{"compound": "ScCuGe", "space_group": "P63/mmc", "method": "DFT-r2SCAN", "DOS within ~0.2 eV of EF [states/eV per atom]": 0.347}
{"compound": "Ru5Ni2Ge4", "space_group": "P3m1", "method": "DFT-PBEsol", "mean atomic volume [Å³/atom]": 13.7}
{"compound": "RbAgBr3", "space_group": "I4/m", "system": "+3% uniaxial strain along [100]", "method": "DFT-HSE06", "DOS within ~0.2 eV of EF [states/eV per atom]": 0.158}
{"compound": "RbCrSe2", "space_group": "R-3m", "method": "DFT-PBEsol", "mean atomic volume [Å³/atom]": 23.9}
{"compound": "AuPbBi", "space_group": "Fddd", "method": "DFT-r2SCAN", "density [g/cm3]": 12.83, "average nearest-neighbor distance [angstrom]": 3.013, "unit cell dimension a [angstrom]": 6.109, "cell length b [angstrom]": 9.677, "c-axis lattice parameter [angstrom]": 21.48, "closest interatomic contact involving gold [angstrom]": 2.918}
{"compound": "Kr", "space_group": "Fm-3m", "method": "rVV10", "Hill shear modulus [GPa]": 2.64, "Young's modulus (Voigt–Reuss–Hill average) [GPa]": 6.80, "elastic tensor component C11 [GPa]": 7.20, "elastic tensor component C12 [GPa]": 4.30, "elastic tensor component C44 [GPa]": 3.95}
{"compound": "Na2CO3", "space_group": "P63/mmc", "system": "biaxial ε∥ = -1.5%, (0001) plane", "method": "M06-SX", "computed electronic band gap [eV]": 5.25}
{"compound": "Mg2ZnHgSSe3", "space_group": "Pm", "system": "P = 4 GPa", "method": "optB88-vdW", "average electron effective mass [mₑ]": 0.13}
{"compound": "Pb4Hg3S6Se", "space_group": "R3m", "method": "PET-OMat-S (machine-learned potential)", "remark": "without LO-TO splitting", "highest-frequency Γ mode without LO–TO splitting [cm-1]": 245}
{"compound": "ordered Mo0.5W0.5O3", "space_group": "P4mm", "method": "HSE06@PBE", "computed electronic band gap [eV]": 1.80}
{"compound": "TaNbVO6", "space_group": "Cm", "system": "FM configuration", "method": "SOGGA", "net magnetization [μB per atom]": 0.33}
{"compound": "Mn5Fe", "space_group": "Cmmm", "method": "DFT-PBEsol", "remark": "doubtful: two programs disagree under PBEsol", "net magnetization [μB per atom]": 0.04}
{"compound": "NaCaTlGe", "space_group": "F-43m", "method": "mBJ", "remark": "doubtful: the gap is so narrow that the bands may be inverted", "directionally averaged hole effective mass (harmonic mean) [mₑ]": 0.094}
{"compound": "Li2CdSiSe4", "space_group": "I-42m", "method": "SevenNet-0 (machine-learned potential)", "bulk modulus B0 [GPa]": 30}
{"compound": "CaIn2SiO6", "space_group": "Cc", "system": "P = 6 GPa", "method": "DFT-PBEsol", "computed lowest direct band-gap energy E_dir [eV]": 2.397}
{"compound": "Mg6SeS2Te3", "space_group": "P31m", "system": "biaxial ε∥ = +1%, (0001) plane", "method": "DFT-HSE06", "computed lowest direct band-gap energy E_dir [eV]": 2.494, "directionally averaged hole effective mass (harmonic mean) [mₑ]": 0.494, "elastic strain energy [meV/atom]": 1.309, "mean in-plane normal stress in the tension-positive convention [GPa]": 0.740}
{"compound": "ordered Cu5Al0.5In0.5", "space_group": "P-62m", "method": "SCAN+rVV10", "589 nm reflectivity [%]": 79.70, "extinction coefficient κ (λ = 589 nm)": 4.051, "refractive index at 193 nm": 1.196, "extinction coefficient κ (λ = 193 nm)": 1.706}
{"compound": "RbKCdTe", "space_group": "F-43m", "method": "DFT-HSE06", "formation energy from the elements [eV/atom]": -0.66}
{"compound": "SrTiP2O8", "space_group": "P-3m1", "method": "LAK", "mean atomic volume [Å³/atom]": 13.2, "lab value": "SrTiP2O8 (C2/c): volume 12.90 Å³/atom (293 K, diffraction)"}
{"compound": "WNbV2C3", "space_group": "R3m", "method": "DFT-r2SCAN", "computed electronic band gap [eV]": 0.00}
{"compound": "AgCoRhF6", "space_group": "P312", "method": "PET-OMat-S (machine-learned potential)", "mean atomic volume [Å³/atom]": 14.8}
{"compound": "Ca3HfCrO7", "space_group": "I4mm", "method": "WC", "DOS within ~0.4 eV of EF [states/eV per atom]": 0.270, "spin polarisation in the vicinity of the Fermi level [%]": 99.62, "highest spin magnetic moment among all atomic sites [μ_B]": 1.768}
{"compound": "CsCrTe2", "space_group": "R3m", "system": "(0001) plane strained biaxially by +1%, remaining dimensions unchanged", "method": "DFT-PBEsol", "remark": "doubtful", "directionally averaged hole effective mass (harmonic mean) [mₑ]": 1.940}
{"compound": "Li4CdN2", "space_group": "C2/m", "method": "r2SCAN+D4", "mean atomic volume [Å³/atom]": 10.9}